Calculated properties

| Compound | Symmetry | Case | Theory | Remark | Result | expt. |
|---|---|---|---|---|---|---|
| Se | P3_121, no. 152 | +1.5% [0001] uniaxial strain | DFT (LDA) | - | mean atomic volume 24 Å³ per atom | unstrained Se (P3121): volume = 27.26 Å³/atom (diffraction) |
| ordered In0.75Ga0.25Se0.5S0.5 | P3m1, no. 156 | +3% (0001) biaxial strain | PBE+D3(BJ) | doubtful: the gap is so narrow that the bands may be inverted | electron band mass 0.23 m_e | - |
| rock-salt GeTe | - | - | DFT (LDA) | - | mean atomic volume 25 Å³ per atom | volume = 27.27 Å³/atom (diffraction) |
| Pd2Ni3 | C2/m, no. 12 | collinear AFM, moments changing sign from one (010) plane to the next | DFT-PBE | - | maximum local spin moment 0.426 μ_B; ΔE relative to the ferromagnetic (FM) start 79.23 meV per Ni atom | - |